First-principles data

| Formula | Space group | Case | Theory | Result | measured |
|---|---|---|---|---|---|
| CaTaO3(OH) | Cm, monoclinic | - | DFT-HSE06 | computed E_gap 4.4 eV | - |
| InGa2Se3 | Cm, monoclinic | - | r²SCAN+rVV10 with independent particles and HSE06's gap, where absorption reaches 1 per μm | threshold energy hν for an absorption coefficient of 1 per micron 1.71 eV | - |
| CaYH4 | P4/mmm | - | linear response in PBEsol | electron-phonon coupling parameter λ_el-ph 0.24 | - |
| Pb2SnF6 | Pmc21, orthorhombic | - | DFT-r2SCAN | ε_∞ 3.50 | - |
| Ba2ZnCl6 | Fm-3m, cubic | temperature: 600, doping: 21 | DFT-r2SCAN | electron conductivity effective mass at n = 10²¹ cm⁻³ and 600 K 0.61 m_e; electron complexity factor at 600 K and n = 10²¹ cm⁻³ 1.6; n-type PF_max (best axis, 600 K, τ = 10 fs) 16.2 μW/(cm K²); conductivity effective mass m*_c at 600 K for a hole concentration of 10²¹ cm⁻³ 2.64 m_e; N_v*K* at 600 K for a hole density of 10²¹ cm⁻³ 2.0; peak thermoelectric power factor (PF) for holes along the most favourable axis at 600 K with a constant relaxation time of 10 fs 36.0 μW/(cm K²) | - |
| TaO2F | Cc, monoclinic | - | DFT-HSE06 | computed E_gap 4.3 eV | TaO2F (perovskite-type with empty A site, Pm-3m): band gap 4.1 eV (powder, diffuse reflectance) |
| Cs2NaLaI6 | Fm-3m | - | DFT-r2SCAN | V/N 49 Å^3/atom | - |
| RbZr3C2O2 | P3m1, trigonal | - | DFT-r2SCAN | density 6.05 g/cc; energy relative to the most stable decomposition products 36 meV per atom; energy of cohesion 6.72 eV/atom; D(E_F) 0.12 per eV per atom | - |